Calculated properties

tetragonal intermetallic Pd2CuAg in P4/mmm; DFT (r2SCAN); ρ_calc: 10.89 g cm⁻³; signed distance to the hull of all other phases (positive above): 14 meV atom⁻¹; cohesive energy Ec: 3.82 eV atom⁻¹; DOS at the Fermi level: 0.46 per eV per atom
trigonal Ta6Au5C4 (tantalum gold carbide) in P-3m1; DFT (r2SCAN); enthalpy of formation: -0.5 eV atom⁻¹
Zn2SiSe4 in I-42m; hybrid DFT (HSE06); magnetization M: 0.0 μB per atom
trigonal Cs27Ga11Te10 (cesium gallium telluride) in P3; DFT (r2SCAN); average volume per atom: 48 Å^3/atom
trigonal BaAl2C2 (barium aluminum carbide) in P-3m1, (01-11) surface plane; DFT (r2SCAN); surface formation energy: 0.7 J m⁻²
trigonal Li2BeC6H3 in P-3c1; hybrid DFT (HSE06); computed bandgap: 0.0 eV
tetragonal Fe4Co5Ge2 (iron cobalt germanide) in P-4m2; DFT (r2SCAN); average volume per atom: 12 Å^3/atom
TiCoGa4Al in P4/mmm, interstitial H; BEEF-vdW; binding energy of a single interstitial H atom: -0.98 eV; effective volume of one added hydrogen atom: 3.3 Å³; net spin moment change of the simulation cell after inserting one hydrogen atom: 0.00 μB
BaCdOTe in R3m, (11-20) surface; DFT (r2SCAN) (remark: on (11−20), next to Cd and O); r2SCAN dissociative adsorption energy of H2 (adjacent fragments): -0.55 eV
orthorhombic ordered Sr0.5Ca0.5PbO3 in Pmn21, Vac_O^0 defect, O-rich; DFT (r2SCAN); formation energy: 2.0 eV
Hf5Sn7O24 in P1; r2SCAN+rVV10; shear modulus μ: 87 GPa; Young's modulus E: 228 GPa
orthorhombic Mg2TaN3 (magnesium tantalum nitride) in Fddd; DD-r2SCANH with spin-orbit coupling; DD-r2SCANH minimum direct gap minus fundamental gap: 0.00 eV
tetragonal Y2BeAl2O7 (yttrium beryllium aluminum oxide) in P-421m; DFT (r2SCAN); incompressibility: 144 GPa
orthorhombic Sn2GeO6 in Pbcn; DFT (r2SCAN); shear modulus μ: 103 GPa; Young's modulus E: 268 GPa
rhombohedral intermetallic Ni3Ga3Al in R3m; DFT (r2SCAN); magnetization M: 0.0 μB per atom
hexagonal Fe3GaSi2 (iron gallium silicide) in P6/mmm, (30-31) surface plane; DFT (r2SCAN); vacuum work function: 4.5 eV
rhombohedral ScInGaO2 (scandium indium gallium oxide) in R-3m; DFT (r2SCAN); ρ_calc: 5.36 g cm⁻³; signed distance to the hull of all other phases (positive above): 152 meV atom⁻¹; cohesive energy Ec: 5.12 eV atom⁻¹; DOS at the Fermi level: 0.16 per eV per atom
cubic intermetallic Ti2MnFe(111) slab in Fm-3m; DFT (r2SCAN); surface formation energy: 2.0 J m⁻²
orthorhombic Al4As2S3(110) slab in Cmc21; r2SCAN+rVV10; surface formation energy: 0.7 J m⁻²
Hf2ZrOs3Ir3Al3 in P3m1, (0001) surface; DFT (r2SCAN) (remark: may be polar); surface formation energy: 3.0 J m⁻²
monoclinic Ba4Sb2Te(111) slab in Cc; r2SCAN+rVV10 (remark: may be polar); surface formation energy: 0.6 J m⁻²
rhombohedral Al7Sb5Te3 in R3m; r2SCAN+rVV10; ρ_calc: 4.36 g cm⁻³; signed distance to the hull of all other phases (positive above): 17 meV atom⁻¹; cohesive energy Ec: 3.50 eV atom⁻¹
monoclinic ordered Hg0.5Cd0.5P2 in P21/c; hybrid DFT (HSE06); computed smallest direct gap: 1.03 eV; bandgap calculated with spin–orbit coupling (SOC): 1.04 eV
Ni5Ag3ZnIn9Sn2 in P3m1; DFT (r2SCAN); ρ_calc: 8.62 g cm⁻³; signed distance to the hull of all other phases (positive above): 63 meV atom⁻¹; cohesive energy Ec: 3.18 eV atom⁻¹; DOS at the Fermi level: 0.25 per eV per atom
triclinic Bi12IrTa2ReO28(011) slab in P1; DFT (r2SCAN) (remark: may be polar); surface formation energy: 0.7 J m⁻²
orthorhombic Mn5OsN2 (manganese osmium nitride) in Cmmm; DFT (r2SCAN); average volume per atom: 12 Å^3/atom
CaCo3As8O16 in P2; r2SCAN+U; enthalpy of formation: -1.5 eV atom⁻¹
monoclinic Se6S in C2; DFT (r2SCAN); ρ_calc: 4.14 g cm⁻³; signed distance to the hull of all other phases (positive above): 8 meV atom⁻¹; cohesive energy Ec: 2.58 eV atom⁻¹
tetragonal K4Hg2PoSe in I41/amd; r2SCAN+rVV10, harmonic; minimum optical phonon frequency at q = 0 (r2SCAN, imaginary given as negative): 20 cm^-1; r2SCAN wavenumber of the highest optical mode at Γ excluding the non-analytical term: 149 cm^-1; lowest cell-doubling phonon frequency (r2SCAN, negative if imaginary): 20 cm^-1; r²SCAN minimum phonon frequency (negative if imaginary, otherwise set to 0): 0 cm^-1; highest frequency in the r²SCAN phonon dispersion: 150 cm^-1; mean vibrational frequency from the r²SCAN functional: 81 cm^-1
orthorhombic Mn2TiTe4 (manganese titanium telluride) in Pnma; DFT (r2SCAN); incompressibility: 41 GPa
trigonal Cd3Sb2I6 in P-3m1; G0W0 with spin-orbit coupling; computed bandgap: 1.6 eV
tetragonal cadmium diiodide in P42/nmc; r2SCAN+rVV10; computed smallest direct gap: 2.57 eV; vs experiment: CdI2 (P63mc): smallest direct gap 3.8 eV (at an unstated temperature, by optical reflectivity, on a single crystal)